First-principles data

Compound	Symmetry	System	observed	Theory	Remark	Result
VTiC	R3m	fixed ZrTiC cell	-	DFT-r2SCAN	-	phonon-induced electrical resistivity parallel to the basal plane at 300 K 59.54 micro-ohm cm; phonon contribution to the c-axis resistivity at 300 K 61.29 micro-ohm cm; λ 0.724; 300 K electron mean free path 1.815 nm
B2 YZn	Pm-3m	+3% uniaxial strain along [001]	unstrained YZn (β' (ordered beta-brass type), Pm-3m): resistivity 30 μΩ cm (single crystal, 298 K, approximate value)	DFT-PBEsol	-	phonon-induced electrical resistivity parallel to the basal plane at 300 K 73.38 micro-ohm cm; phonon contribution to the c-axis resistivity at 300 K 50.90 micro-ohm cm; λ 0.747; 300 K electron mean free path 2.038 nm; softest optical mode frequency at q = 0 (negative if unstable) 144.7 cm⁻¹
hcp rhenium	P6₃/mmc	at p = 10 GPa	Re (P63/mmc) at ambient pressure: resistivity 17.5 μΩ cm (single crystal, in the basal plane, 275 K), electron–phonon coupling constant 0.46 (by McMillan's formula, McMillan formula from Tc and Debye temperature); Re (hcp, P63/mmc) at ambient pressure: resistivity 17.63 μΩ cm (single crystal, along c, 300 K)	DFT-PBEsol	-	phonon-induced electrical resistivity parallel to the basal plane at 300 K 12.35 micro-ohm cm; phonon contribution to the c-axis resistivity at 300 K 8.676 micro-ohm cm; λ 0.621; 300 K electron mean free path 6.152 nm
RuO2	P42/mnm	+1% biaxial strain in the (001) plane	unstrained RuO2 (P42/mnm): resistivity 50 μΩ cm, resistivity 36 μΩ cm (along c, 295 K, AC four-probe)	DFT-PBEsol	doubtful	phonon-induced electrical resistivity parallel to the basal plane at 300 K 51.81 micro-ohm cm; phonon contribution to the c-axis resistivity at 300 K 53.33 micro-ohm cm; λ 1.894; 300 K electron mean free path 4.143 nm
hexagonal close-packed silver	-	initial structure: hcp	Ag (Fm-3m): resistivity 1.63 μΩ cm (bulk), resistivity 1.59 μΩ cm (DC), electron–phonon coupling constant 0.1 (empirical, from tunnelling, Tc and specific heat)	DFT-r2SCAN	-	phonon-induced electrical resistivity parallel to the basal plane at 300 K 1.896 micro-ohm cm; phonon contribution to the c-axis resistivity at 300 K 1.942 micro-ohm cm; λ 0.148; 300 K electron mean free path 45.98 nm
Nb₄Al₂CN	P3̄m1	-	-	DFT-PBEsol	doubtful	phonon-induced electrical resistivity parallel to the basal plane at 300 K 21.79 micro-ohm cm; phonon contribution to the c-axis resistivity at 300 K 131.3 micro-ohm cm; λ 0.610; 300 K electron mean free path 6.273 nm
tantalum phosphide	P6₃/mmc	fixed VP cell	unstrained TaP (I41md): resistivity 77.98 μΩ cm (single crystal, in the basal plane, 300 K, dc transport in a PPMS)	DFT-r2SCAN	-	phonon-induced electrical resistivity parallel to the basal plane at 300 K 16.57 micro-ohm cm; phonon contribution to the c-axis resistivity at 300 K 12.76 micro-ohm cm; 300 K electron mean free path 10.96 nm
Nb₂AlC MAX phase	P6₃/mmc	fixed Nb₂GaC cell	unstrained Nb2AlC (P63/mmc): resistivity 39 μΩ cm (295 K)	DFT-PBEsol	-	phonon-induced electrical resistivity parallel to the basal plane at 300 K 11.56 micro-ohm cm; phonon contribution to the c-axis resistivity at 300 K 56.90 micro-ohm cm; λ 0.314; 300 K electron mean free path 9.636 nm